Within AM05, PdTe2 (P-3m1) is found to have a formation energy from the elements of -0.36 eV/atom. In experiments on it, the formation enthalpy is -75.75 kJ/mol (298.15 K, solution calorimetry).

CeB$_{4}$ (P4/mbm) was studied in MS2, where its formation energy from the elements equals -0.61 eV/atom.

Within r²SCAN, LaIr$_{3}$ (R$\bar{3}$m) is found to have a formation energy from the elements of -0.58 eV/atom.

2H-MoSe$_{2}$ (P6$_{3}$/mmc) was studied in r²SCAN, where its formation energy from the elements equals -0.75 eV/atom. When it is measured, the formation enthalpy is -234.2 kJ/mol (powder, 298.15 K, fluorine-combustion calorimetry).

A-type Pr$_{2}$O$_{3}$ (P$\bar{3}$m1) was studied in BEEF-vdW, with its ensemble's spread, where its formation energy from the elements equals -3.32 eV/atom. As measured, it has a formation enthalpy of -1833 kJ/mol (trigonal).

SbSBr (Pnma) was studied in PBE+D3, where its formation energy from the elements equals -0.48 eV/atom.

Within GGA-PBE, β-Ge3N4 (P63/m) is found to have a formation energy from the elements of 0.00 eV/atom. Measurements on Ge3N4 (phase not stated) find a formation enthalpy of -15.1 kcal/mol, or -0.0935 eV/atom (298 K).

Within rev-vdW-DF2, CaTi2O4-type MgCr$_{2}$O$_{4}$ is found to have a formation energy from the elements of -2.29 eV/atom. When MgCr2O4 (Fd-3m) is measured, the formation enthalpy is -1784.1 kJ/mol (298 K).